tetragonal Hf8NiCu3 (space group P4/mmm) / r2SCAN meta-GGA / cell volume per atom: 18.2 Å3/atom
tetragonal Mn5Ga2Ge (space group I-4m2), -2% biaxial strain in the (001) plane / HSE12s (remark: not the ground state) / magnetization M: 0.00 μB per atom
monoclinic Mg3Cd2HgTe6 (space group Cm) / vdW-DF2 / calculated band gap: 0.84 eV
Y4GaAlN6 (space group C2/m) / r2SCAN meta-GGA / orientationally averaged effective hole mass (harmonic average): 0.538 m_e
tetragonal MgGeBi2 (space group P4/mmm) / r2SCAN meta-GGA / cell volume per atom: 25.9 Å3/atom
monoclinic Ba2WAgO6 (space group C2/m) / DFT-LDA / calculated band gap: 0.00 eV
monoclinic RbSc5Te4Se4 (space group Cm), +2.4% biaxial strain in the (001) plane / HSE06 hybrid DFT / calculated Eg (direct): 1.663 eV
Mg3Sn3S2Te4 (space group P4mm) / GGA-PBEsol / E_form: -0.59 eV atom⁻¹
S (space group C2/c), at 3 GPa / HSE06+D3 / lattice constant a: 5.158 Å / lattice constant b: 7.310 Å / cell length c: 4.976 Å / theoretical density: 2.463 g/cm3 / average nearest-neighbor distance ⟨dNN⟩: 1.969 Å / smallest first-neighbour distance of sulfur: 1.969 Å; vs measured: S (C2/c): a = 12.533, b = 10.275 Å (single crystal, 163 K, single-crystal X-ray diffraction, on the paper's own axes); S (S10, C2/c) at ambient pressure: density = 2.103 g/cm³ (163 K)
orthorhombic Y6Rh2Al5ZnGe4 (space group Amm2) / r2SCAN+D3(BJ) / DOS within ~0.4 eV of EF: 0.261 states/eV per atom
2H-LiTaS2 / GGA-PBEsol / cell volume per atom: 15.3 Å3/atom
Hf2Co (space group I4/mcm), on the lattice of Ta2Co / SCAN / DOS within ~0.2 eV of EF: 1.134 states/eV per atom
trigonal Cd4S2SeTe (space group P3m1), -1% uniaxial strain along [0001] / r2SCAN meta-GGA / softest optical mode frequency at q = 0 (negative if unstable): 24.44 cm^-1
rhombohedral VB3 (space group R-3m) / r2SCAN meta-GGA / cell volume per atom: 7.8 Å3/atom
Mg5Sc3 (space group Cmmm) / TM (remark: doubtful: it includes the strain energy of another functional's geometry) / E_form: -0.04 eV atom⁻¹
tetragonal Sc2RuNi (space group P4/mmm) / r2SCAN meta-GGA / DOS within ~0.2 eV of EF: 0.335 states/eV per atom / mean Fermi speed: 4.512 10⁵ m/s
hexagonal CsScS2 (space group P63/mmc) / r2SCAN meta-GGA / calculated Eg (direct): 2.930 eV
ScTaCo4Ga2 (space group P-6m2) / DFT-LDA / magnetization M: 0.04 μB per atom
Ga2Al3BAs6 (space group Cm) / LAK / electron effective mass: 0.22 m_e
tetragonal MnFeZn2 (space group I4/mmm), at 3 GPa / HISS / cell volume per atom: 14.1 Å3/atom
CoPdB2 (space group Pmc21) / mBEEF (remark: doubtful: it includes the strain energy of another functional's geometry) / E_form: -0.06 eV atom⁻¹
monoclinic Cs2CaZn2S4 (space group C2/m), +1% uniaxial strain along [010] / SevenNet-l3i5 (machine-learned potential) / cell volume per atom: 27.8 Å3/atom
trigonal Sr3Au2Zn2As4 (space group P-3m1) / DFT-LDA / calculated band gap: 0.00 eV
trigonal Sr5PbSe6 (space group P-31m) / WC (remark: doubtful: it includes the strain energy of another functional's geometry) / E_form: -1.75 eV atom⁻¹
tetragonal ScTi2InN (space group P4/mmm) / BEEF-vdW / elastic stiffness coefficient c33: 216.3 GPa / elastic stiffness coefficient c44: 73.22 GPa / Poisson's ratio νH in the Hill approximation: 0.294 / longitudinal wave speed cL in a polycrystal: 6.205 km s⁻¹ / polycrystalline transverse sound velocity: 3.352 km s⁻¹ / θD from the mean sound velocity: 443.4 K
triclinic InB3SbAs3 (space group P1) / GGA-PBEsol / cell volume per atom: 17.8 Å3/atom
monoclinic Li3AgI4 (space group Pc) / DFT-LDA (remark: doubtful: it includes the strain energy of another functional's geometry) / E_form: -1.20 eV atom⁻¹
monoclinic C2H6Mg (space group P21/c) / HSE06+D3 / theoretical density: 1.208 g/cm3 / average nearest-neighbor distance ⟨dNN⟩: 1.216 Å / lattice constant a: 6.767 Å / lattice constant b: 7.455 Å / cell length c: 6.527 Å / β angle of the conventional unit cell: 114.8 deg
tetragonal IrPdNi4Ge4Si2 (space group I4mm), +1.6% biaxial strain in the (100) plane / GGA-PBEsol / DOS within ~0.4 eV of EF: 0.490 states/eV per atom / strain energy per atom: 5.577 meV atom⁻¹ / average in-plane normal stress (+ tensile, − compressive): 4.037 GPa
tetragonal Ta4Ru2NiAl9 (space group P4mm), -4.5% biaxial strain in the (001) plane / HSE06 hybrid DFT / DOS within ~0.4 eV of EF: 0.456 states/eV per atom / strain energy per atom: 37.64 meV atom⁻¹ / average in-plane normal stress (+ tensile, − compressive): -9.636 GPa
orthorhombic Nb3InC (space group Cmcm) / r2SCAN meta-GGA / E_form: -0.39 eV atom⁻¹
Y3Ni4Ge4 (space group Immm) / MS-PBEl / DOS within ~0.4 eV of EF: 0.571 states/eV per atom